First-principles data

Formula & Space group & System & Method & Remark & Result & observed \\
\hline
ZrBe₂GeN₄ (001) & I4̄2m & - & r2SCAN & - & valence band maximum below the vacuum level 5.34 eV & - \\
Cd₄Nb & I4/mmm & - & r2SCAN & - & vF (rms) 7.23 10⁵ m/s; a-axis plasma energy ħω_p 5.35 eV; unscreened plasma frequency along b 5.35 eV; ωp,c 4.94 eV & - \\
chalcopyrite CuBSe₂ & - & temperature: 900, bands: hse06, carriers: electrons, doping: 19 & perturbation theory (r2SCAN) & - & ion-clamped dielectric constant passed to AMSET 8.8 & - \\
tetragonal Fe2B & I4/mcm & - & r2SCAN+DMFT at 600 K with a fixed double counting, paramagnetic, with an assumed rate for phonons & - & ρ_DMFT(600 K) 68 uOhm cm & - \\
In₃ScNa₂K₂O₈ & R3̄m & wavelength: 248, thickness: 2000, diameter: 50, bias: 3, gap: HSE06, bands: semilocal & a photodiode's simulation (drift-diffusion, with HSE06's gap and AMSET on r2SCAN's bands) & - & PD bandwidth 6.43 GHz; photodiode quantum efficiency (QE) at 248 nm 100 %; bandwidth-efficiency product (BEP) 6.43 GHz; saturation photocurrent density 482.0 A/cm² & - \\
ordered Mg₀.₅Cd₀.₅Ag₃ & Fm3̄m & - & r2SCAN & - & mass per unit volume 9.19 g/cm3; formation energy ΔEcp relative to the most competing phases 9 meV/atom; cohesive energy Ec 2.58 eV atom⁻¹; DOS at EF 0.22 per eV per atom & - \\
Pb2TeSe & R-3m & temperature: 900, bands: hse06, carriers: electrons, doping: 19 & phonons at Γ and the response to a field (r2SCAN+rVV10) & - & ε_static as supplied to AMSET 243.9; effective phonon energy for polar optical scattering 17 meV & - \\
Zr7Ti2O9 & P-62m & - & r2SCAN+U & - & K0 216 GPa & - \\
Cs4RbTl3Ni8Cr12O48 & R3 & - & r2SCAN+U & the magnetic order is undecided & maximum local magnetic moment 1.70 μB; saturation magnetic polarisation Js 0.00 T; magnetic energy difference ΔE = E_other − EFM (lowest-energy other order) -1 meV per magnetic atom & - \\
GaSeCl & P3̄m1 & - & an optimally tuned hybrid (PBE-based) & - & tuned short-range Hartree–Fock exchange fraction 44.5 %; quadratic spread of the Wannier function used to tune the functional 1.37 Å² & - \\
IrRh₈Ru₂V & I4/mmm & - & r2SCAN, from the optical spectrum & - & intraband plasma energy ħω_p 6.12 eV & - \\
TaVNiB2 & Imm2 & - & r2SCAN & - & mass per unit volume 10.20 g/cm3; formation energy ΔEcp relative to the most competing phases 84 meV/atom; cohesive energy Ec 6.62 eV atom⁻¹; DOS at EF 0.49 per eV per atom & - \\
ScMn₃O₆ & Ia3̄ & - & r2SCAN & - & enthalpy of formation -2.51 eV atom⁻¹ & - \\
Ti₅B₆ & Cmmm & - & r2SCAN & - & shear modulus G 217.8 GPa; elastic modulus 495 GPa & - \\
VW2B6 & R-3m & - & r2SCAN+rVV10 & - & average volume per atom 8.6 Å^3/atom & - \\
Sn3Ge & I-42d & temperature: 300 & Boltzmann equation in r2SCAN & - & mean relative phonon linewidth at 300 K (BTE, r2SCAN) 0.73 %; proportion of κL due to wave-like phonon tunnelling at 300 K (Boltzmann equation, r2SCAN) 0.96 % & - \\
TiMnBi₂O₆ (010) & Pc & - & r2SCAN+U & - & surface energy 0.78 J m-2 & - \\
LiGe & P2/m & - & r2SCAN & - & bandwidth of hyperbolic dispersion 0.00 eV; C* value in CIELAB colour space 3; CIE 1976 lightness (L*) 84; a* 1; yellowness (b*) -3; minimum plasma energy over polarizations 3.90 eV & - \\
RePbO₄F & P1̄ & - & a learned potential, harmonic, on a structure that the potential relaxed and DFT didn't & - & lowest Γ-point optical phonon frequency from a machine-learned potential (negative if imaginary) 27 cm-1; MLIP highest zone-center phonon frequency without the non-analytical correction 1003 cm-1; MLIP-predicted frequency of the softest cell-doubling mode (negative for an unstable mode) 0 cm-1; frequency of the most unstable phonon mode with a machine-learned interatomic potential (negative, or 0 if all modes are stable) 0 cm-1; highest phonon wavenumber calculated with a machine-learning force field 1011 cm-1; mean phonon frequency ⟨ω⟩ (MLIP) 328 cm-1 & - \\
ZnGe₄Te₅ & P3m1 & - & HSEsol & - & net spin moment 0.00 μB per atom & - \\
Sc₅Si₂S₃ & Cmmm & - & r2SCAN & - & mass per unit volume 3.50 g/cm3; formation energy ΔEcp relative to the most competing phases 2 meV/atom; cohesive energy Ec 5.46 eV atom⁻¹; DOS at EF 0.40 per eV per atom & - \\
Ag2Ni3Mn3FePd(AsO4)2(PO4)4 & C2 & temperature: 300 & Boltzmann equation in r2SCAN+U & - & mean phonon Γ/ω (r2SCAN+U, 300 K) 3.3 %; proportion of κ_lat due to intermode phonon tunnelling at 300 K (Boltzmann transport, r²SCAN+U) 40.05 % & - \\
ordered Ge₀.₅Si₀.₅ & P6̄m2 & carriers: holes & PBEsol, with the gap widened to HSE06's & - & ε∞ (scissor-corrected to the HSE06 gap) 13.3; static relative permittivity εr with the bandgap opened to match HSE06 13.3 & - \\
HfSnSe3 & Pnma & - & r2SCAN+rVV10 & - & mass per unit volume 6.61 g/cm3; formation energy ΔEcp relative to the most competing phases 1 meV/atom; cohesive energy Ec 4.77 eV atom⁻¹ & - \\
Sn₆AlO₈ & F4̄3m & - & r2SCAN & - & mass per unit volume 5.39 g/cm3; formation energy ΔEcp relative to the most competing phases 132 meV/atom; cohesive energy Ec 4.69 eV atom⁻¹; DOS at EF 0.29 per eV per atom & - \\
LiSiBO₄ & I4̄ & temperature: 300 & r2SCAN & - & c-axis phonon thermal conductivity κph at T = 300 K (Boltzmann transport equation, r²SCAN meta-GGA) 27.47 W/(m·K) & - \\
ordered Mg₀.₁₂₅Zn₀.₈₇₅Se & F4̄3m & - & r2SCANh & - & average volume per atom 23.2 Å^3/atom & - \\
SnCdRbCsTe₄ (301) & I222 & - & r2SCAN+rVV10 & - & surface energy 0.37 J m-2 & - \\
HfCuRbS₃ & Cmcm & - & DD-r2SCANH with spin-orbit coupling & - & calculated E_gap 1.91 eV & band gap 1.7 eV (powder, diffuse reflectance) \\
magnesium dihydride & Cmce & - & r2SCAN & - & enthalpy of formation -0.19 eV atom⁻¹ & MgH2 (rutile type, P42/mnm): formation enthalpy -74.5 kJ/mol (298 K) \\
Li4Pt & I4/m & - & r2SCAN & - & mass per unit volume 5.08 g/cm3; formation energy ΔEcp relative to the most competing phases 12 meV/atom; cohesive energy Ec 2.75 eV atom⁻¹; DOS at EF 0.25 per eV per atom & - \\
Y₇LaSr₈Te₄S₁₂ (101̄7) & R3m & - & PBEsol & - & surface energy 0.72 J m-2 & - \\